| compound | symmetry | theory | cell volume per atom [Å³ per atom] | experiment |
|---|---|---|---|---|
| bismuth vanadate (BiVO4) | P3221 | DFT-r2SCAN | 17.7 | BiVO4 (Pbcn): volume 13.44 Å³/atom (diffraction) |